Calculated properties

[GGA-PBEsol] Au3Cu (P4/mmm): lowest zone-center optical phonon frequency (negative if imaginary) = 60.40 cm-1
[GGA-PBEsol] Cu3Si2 (C2/m): lowest zone-center optical phonon frequency (negative if imaginary) = 125.5 cm-1
[r2SCAN+D3(BJ)] PSF3 (Pmn2_1), pressure: 0.5 GPa: lowest zone-center optical phonon frequency (negative if imaginary) = 51.58 cm-1
[r2SCAN+D3(BJ)-ATM] InLi2Br3 (P-4m2), pressure: 4 GPa: lowest zone-center optical phonon frequency (negative if imaginary) = 31.97 cm-1, average electronic part of the relative permittivity = 4.163, direction-averaged n(0) = 2.040, Δn (n_e − n_o) = -0.149
[HISS] ordered Ta0.5Nb0.5W (Fm-3m): lowest zone-center optical phonon frequency (negative if imaginary) = 160.3 cm-1
[r²SCAN] ordered In0.8Al0.2P (Imm2): lowest zone-center optical phonon frequency (negative if imaginary) = 58.36 cm-1, average lattice thermal conductivity at 300 K = 28.10 W/(m K), mean κ_lat of the monoisotopic crystal at T = 300 K = 28.20 W/(m K)
[PET-MAD-S 1.6 (machine-learned potential)] In2Ga3As4Bi (I-4m2) (remark: metallic, and in good metals electrons carry most of the heat; the lattice part leaves out scattering by electrons, so may be too high): lowest zone-center optical phonon frequency (negative if imaginary) = 26.48 cm-1, average lattice thermal conductivity at 300 K = 4.542 W/(m K), in-plane (⊥ c) lattice thermal conductivity at 300 K = 5.847 W/(m K), mean κ_lat of the monoisotopic crystal at T = 300 K = 4.590 W/(m K)
[GGA-PBEsol] rutile MgF2 (P42/mnm): lowest zone-center optical phonon frequency (negative if imaginary) = 83.42 cm-1, average lattice thermal conductivity at 300 K = 20.13 W/(m K), in-plane (⊥ c) lattice thermal conductivity at 300 K = 16.68 W/(m K), lattice thermal conductivity κ_L along c at 300 K = 27.02 W/(m K), mean κ_lat of the monoisotopic crystal at T = 300 K = 20.41 W/(m K) [experiment: thermal conductivity = 15 W/(m K) (293 K), thermal conductivity = 21 W/(m K) (single crystal, in the basal plane), thermal conductivity = 21 W/(m K) (rutile, single crystal, along c, 300 K)]
[HSE] AuPt2Hf (I4/mmm), -0.5% isotropic strain within the (001) plane: lowest zone-center optical phonon frequency (negative if imaginary) = 110.0 cm-1
[r²SCAN] BiY2O2 (I4/mmm), +1.5% uniaxial deformation along [100]: lowest zone-center optical phonon frequency (negative if imaginary) = 56.92 cm-1
[GGA-PBEsol] ordered In0.4Ga0.2Al0.4As (I-4m2), in the In2GaAl2P5 lattice: lowest zone-center optical phonon frequency (negative if imaginary) = 35.32 cm-1
[HSE] SrCaOTe (P63mc): lowest zone-center optical phonon frequency (negative if imaginary) = 47.05 cm-1
[GGA-PBEsol] CsRb3H4Se4 (P1), -2% uniaxial strain along [100]: lowest zone-center optical phonon frequency (negative if imaginary) = 21.79 cm-1, average electronic part of the relative permittivity = 3.232, direction-averaged n(0) = 1.798
[GGA-PBEsol] AuMgCsTe2 (Cmme): lowest zone-center optical phonon frequency (negative if imaginary) = -26.77 cm-1, average electronic part of the relative permittivity = 6.020, direction-averaged n(0) = 2.454
[PET-OMat-S (machine-learned potential)] Cr2Sr2OSe2F2 (I4/mmm), pressure: 12 GPa: lowest zone-center optical phonon frequency (negative if imaginary) = 90.85 cm-1
[HSE] AlGaNiPd (P4mm): lowest zone-center optical phonon frequency (negative if imaginary) = 100.7 cm-1
[r²SCAN] AgLaTe (P4/nmm), -0.75% uniaxial deformation along [100]: lowest zone-center optical phonon frequency (negative if imaginary) = 34.85 cm-1
[r²SCAN] ZnCd2C3N6 (C2/m), +1% biaxial strain in the (010) plane: lowest zone-center optical phonon frequency (negative if imaginary) = 84.36 cm-1, average electronic part of the relative permittivity = 4.263, direction-averaged n(0) = 2.065
[optB88-vdW] GaCl (Cmcm), -0.8% uniaxial deformation along [001]: lowest zone-center optical phonon frequency (negative if imaginary) = 40.27 cm-1
[PET-OMat-S (machine-learned potential)] ordered Hg0.2Zn0.8Te (I-4m2), under +1.2% shear between [100] and [001]: lowest zone-center optical phonon frequency (negative if imaginary) = 26.60 cm-1
[r²SCAN] ordered In0.25Ga0.75P0.5Sb0.5 (Pm), -1.5% uniaxial deformation along [100]: lowest zone-center optical phonon frequency (negative if imaginary) = 21.07 cm-1
[BEEF-vdW] PdMg2 (I4/mmm), in the Ti2Pd lattice: lowest zone-center optical phonon frequency (negative if imaginary) = 202.8 cm-1
[r²SCAN] YLa3S8 (P1): lowest zone-center optical phonon frequency (negative if imaginary) = 59.34 cm-1, average electronic part of the relative permittivity = 6.086, direction-averaged n(0) = 2.467
[optB86b-vdW] HfAuAgZn (F-43m): lowest zone-center optical phonon frequency (negative if imaginary) = 101.8 cm-1
[AM05] ZnO2 (Pa-3): lowest zone-center optical phonon frequency (negative if imaginary) = 140.8 cm-1
[HSE] Al4NAs3 (Amm2), +3% isotropic strain within the (010) plane: lowest zone-center optical phonon frequency (negative if imaginary) = -163.5 cm-1
[GGA-PBEsol] Cd2Ti (P4/nmm): lowest zone-center optical phonon frequency (negative if imaginary) = 42.69 cm-1, ρ_ph(300 K) in the ab plane = 17.80 μΩ-cm, c-axis ρ_e-ph at 300 K = 29.05 μΩ-cm, EPC constant λ = 0.460, electron mean free path λ (300 K) = 9.671 nm
[GGA-PBEsol] ordered In0.25Al0.75P (Pmm2): lowest zone-center optical phonon frequency (negative if imaginary) = 78.46 cm-1, average electronic part of the relative permittivity = 8.898, direction-averaged n(0) = 2.983
[r²SCAN] ordered MgSe0.5Te0.5 (R-3m), +1% [1-100] uniaxial strain, lateral dimensions fixed: lowest zone-center optical phonon frequency (negative if imaginary) = 73.18 cm-1
[r²SCAN] Ga2Se3 (I41md), +2.4% biaxial strain in the (001) plane, other dimensions held: lowest zone-center optical phonon frequency (negative if imaginary) = 45.90 cm-1, average electronic part of the relative permittivity = 5.330, direction-averaged n(0) = 2.309, Δn (n_e − n_o) = -0.088 [experiment: unstrained Ga2Se3 (F-43m): refractive index = 2.7 (Wemple-DiDomenico fit to the index from reflectance below the gap); unstrained Ga2Se3 (phase not stated): electronic permittivity = 8.9]
[PET-OMAD-S (machine-learned potential)] BiIrZr (F-43m): lowest zone-center optical phonon frequency (negative if imaginary) = 142.3 cm-1, average lattice thermal conductivity at 300 K = 10.81 W/(m K), mean κ_lat of the monoisotopic crystal at T = 300 K = 10.88 W/(m K)
[PET-OMat-S (machine-learned potential)] IrCoCeGe2 (I-4m2): lowest zone-center optical phonon frequency (negative if imaginary) = 106.3 cm-1